DFT results

Within DFT-r2SCAN, delafossite AgScO2 (R-3m) is found to have a magnetic moment of 0.00 μB per atom.

Within DFT-r2SCAN, La2ON (P4/mmm) is found to have a shear modulus of 70 GPa and a Young's modulus of 180 GPa.

Within DFT-r2SCAN, Ta2NbO7F (Cm, No. 8) is found to have a volume of 14.4 Å³ per atom.

Ta5Sb4 (I4/m, No. 87) was studied in DFT-r2SCAN, where its bulk modulus equals 111 GPa.

Within r2SCAN+U+rVV10, the Cu5TaO6 (100) surface (C2/m, No. 12) is found to have an ionization energy of 5.57 eV.

Interstitial Cu in BiNbO5 (Cc) was studied in DFT-r2SCAN, where its binding energy of one added Cu atom equals 1.14 eV, its volume that one added Cu atom takes up equals 18.9 Å³ and its change of the cell's net moment with one Cu atom added equals 1 μB.

Ag2CdSnSe2S2 (C2) was studied in r2SCAN+rVV10, where its magnetic moment equals 0.00 μB per atom.

Mn7Ni8Al5 (R3m, No. 160) was studied in DFT-r2SCAN, where its formation energy equals -0.42 eV per atom.

Tc3As (C2/m, No. 12) was studied in DFT-PBEsol, where its formation energy equals -0.10 eV per atom.

The neutral N vacancy in HfTi2Sn3B2O9N2 (P312, No. 149) was studied in DFT-r2SCAN, where its change of the net moment by a vacancy equals 1 μB.

WGaSn (P4/nmm, No. 129) was studied in DFT-r2SCAN, where its magnetic moment equals 0.00 μB per atom.

Within DFT-r2SCAN, Hf3N (R-3m, No. 166) is found to have a formation energy of -0.97 eV per atom.

LaRh (Cmcm, No. 63) was studied in DFT-r2SCAN, where its calculated band gap equals 0.00 eV.

Within DFT-r2SCAN, Hf6N (R-3, No. 148) is found to have a density of 13.15 g/cm³, an energy above competing phases of -9 meV/atom, a cohesive energy of 6.75 eV/atom and a states at Fermi level of 0.74 per eV per atom.

Cs2PbSe2 (P2_1/c, No. 14) was studied in DD-r2SCANH with spin-orbit coupling, where its calculated band gap equals 2.65 eV.

Within r2SCAN+rVV10, Rh2SnAs (P21/c) is found to have a magnetic moment of 0.00 μB per atom.

MgGa2GeO6 (R3, No. 146) was studied in PBE0, where its magnetic moment equals 0.00 μB per atom.

LaN (P4/nmm, No. 129) was studied in vdW-DF3-opt2, where its density equals 6.92 g/cm³ and its energy above competing phases equals 9 meV/atom. Experiment gives LaN (cubic, Fm-3m) a density of 6.85 g/cm³ (theoretical (fully dense) density).

Within r2SCAN+rVV10, inverse spinel MgIn2S4 (Imma, No. 74) is found to have a volume of 22.0 Å³ per atom. As measured, MgIn2S4 (Fd-3m) has a volume of 21.80 Å³/atom (diffraction).

Within DFT-r2SCAN, Sr4Sb6O19 (I23) (remark: with most of the surface rearranged) is found to have a mean surface energy of the equilibrium shape of 1.29 J/m², a flatness of the equilibrium shape of 1, an elongation of the equilibrium shape of 1, a sphericity of the equilibrium shape of 0.96 and a formation energy of a 5 nm particle of -2.001 eV per atom.

Th2Sc2SnSiC (C2/m, No. 12) was studied in DFT-r2SCAN, where its bulk modulus equals 95 GPa.

Within DFT-r2SCAN, Hf16Ni31InAl16 (I-4m2, No. 119) is found to have a magnetic moment of 0.00 μB per atom.

Ca2SnBr6 (R-3m, No. 166) was studied in r2SCAN+rVV10, where its magnetic moment equals 0.00 μB per atom.

Within DFT-r2SCAN, GeSiSb2As2 (Pbam, No. 55) is found to have a volume of 27.8 Å³ per atom.